DFT results

Compound & Symmetry & Theory & Remark & Result & observed \\
\hline
Nb$_{3}$Se$_{5}$Cl$_{7}$ & P2$_{1}$/m, #11 & r2SCANh & - & unit-cell parameter a 8.121 angstrom; b lattice parameter 12.685 angstrom; c-axis length 8.303 angstrom; unit cell parameter beta 108.42 deg & - \\
PbO & P4/nmm, #129 & revPBE & it relaxed far from the starting structure & unit-cell parameter a 4.098 angstrom; c-axis length 8.657 angstrom & a = 3.972 Å (tetragonal (red, litharge)) \\
Mn$_{15}$Si$_{26}$ & I$\bar{4}$2d, #122 & GGA-PBEsol & - & unit-cell parameter a 5.440 angstrom; c-axis length 64.439 angstrom & a = 5.531, c = 65.311 Å (tetragonal) \\
TbRbSe$_{2}$ & R$\bar{3}$m, #166 & vdW-DF3-opt2 & - & unit-cell parameter a 4.203 angstrom; c-axis length 23.633 angstrom & a = 4.22, c = 23.631 Å (153 K, diffraction) \\
Ru2Ge3 & P-4c2 & LDA & - & unit-cell parameter a 5.671 angstrom; c-axis length 9.172 angstrom & a = 5.67, c = 9.184 Å (diffraction) \\
A15 V3Si & Pm-3n & r2SCAN+rVV10 & - & unit-cell parameter a 4.668 angstrom & a = 4.71 Å \\
sigma-phase AlTa$_{2}$ & - & rev-vdW-DF2 & - & unit-cell parameter a 9.890 angstrom; c-axis length 5.189 angstrom & a = 9.828, c = 5.232 Å (Nb2Al type) \\
cristobalite-type BPO$_{4}$ & I$\bar{4}$, #82 & vdW-DF-cx & - & unit-cell parameter a 4.333 angstrom; c-axis length 6.687 angstrom & a = 4.341, c = 6.653 Å (H0_7) \\